Within DFT-LDA, tetragonal AlCuAg₂ (space group No. 119) is found to have a volume of 14.4 Å³/atom. Within DFT-LDA, rhombohedral HfSiC₂ (space group No. 160) (remark: doubtful) is found to have a directional harmonic mean hole mass ⟨1/mh*⟩⁻¹ of 1.234 m_0. Within SevenNet-0 (machine-learned potential), rhombohedral NaO₃Br (space group No. 160) is found to have a lowest optical phonon frequency at Γ (imaginary shown as negative) of -54.07 1/cm. Within GGA-PBEsol, trigonal GaIn₂N₃ (space group No. 164) is found to have a computed smallest direct gap of 0.630 eV. cubic Li₇NaSe₄ (space group No. 215) was studied in PET-OMat-S (machine-learned potential), where its average κL at 300 K equals 3.307 W m-1 K-1 and its isotopically pure lattice thermal conductivity κ_pure at 300 K, averaged over x, y and z equals 3.366 W m-1 K-1. Within PBEsol+D3, fluorite-type BaCl₂ is found to have a directional harmonic mean hole mass ⟨1/mh*⟩⁻¹ of 1.072 m_0. Within rSCAN, cubic Al₄Os₃Ni (space group No. 229) is found to have a volume of 13.1 Å³/atom. osbornite (TiN) (uniaxially strained by +2.4% along [111], zero transverse strain) was studied in GGA-PBEsol, where its lowest optical phonon frequency at Γ (imaginary shown as negative) equals 503.7 1/cm, its ab-plane electron-phonon resistivity at 300 K equals 15.86 μΩ cm, its phonon resistivity ρph parallel to c at T = 300 K equals 16.77 μΩ cm, its λ equals 0.716 and its mean free path of electrons at 300 K equals 3.877 nm. Experimentally, unstrained TiN (face-centred cubic, Fm-3m) has a resistivity of 21.7 μΩ cm and a resistivity of 25 μΩ cm (298 K). Within MACE-MPA-0 (machine-learned potential), tetragonal AlVN₂ (space group No. 115) is found to have an elastic tensor component C44 of 48.58 GPa, a Poisson's ratio (Hill) of 0.376, a longitudinal wave speed cL in a polycrystal of 7.269 km s⁻¹, a speed of sound (shear waves, polycrystal) of 3.243 km s⁻¹ and a Debye temperature derived from elastic moduli of 489.5 K. PtAg (space group P4/mmm) was studied in GGA-PBEsol, where its Debye temperature derived from elastic moduli equals 236.8 K. rock salt LaS (space group No. 225) was studied in GGA-PBEsol (remark: without LO-TO splitting), where its highest-frequency Γ mode without LO–TO splitting equals 268 1/cm. L12 Al₃Lu (space group No. 221) was studied in revPBE, where its mean density of states in a window of roughly ±0.2 eV centred on EF equals 0.312 states/eV per atom. Within GGA-PBE, rock salt ZnO (space group No. 225) is found to have a volume of 10.2 Å³/atom. As measured, ZnO (P63mc) has a volume of 11.90 Å³/atom (293 K, diffraction). Within GGA-PBEsol, rock salt NaBr (space group No. 225) ((110) in-plane biaxial strain of -1.5%) is found to have a directional harmonic mean hole mass ⟨1/mh*⟩⁻¹ of 0.981 m_0, an E(ε) − E(0) of 1.551 meV/atom and a mean in-plane stress (negative in compression) of -0.637 GPa. AlB2-type MgB₂ was studied in PET-OMat-S (machine-learned potential), where its volume equals 9.6 Å³/atom. As measured, it has a volume of 9.68 Å³/atom (diffraction). half-Heusler TaCoSn (space group F-43m) was studied in GGA-PBEsol, where its computed VBM–CBM gap equals 1.05 eV.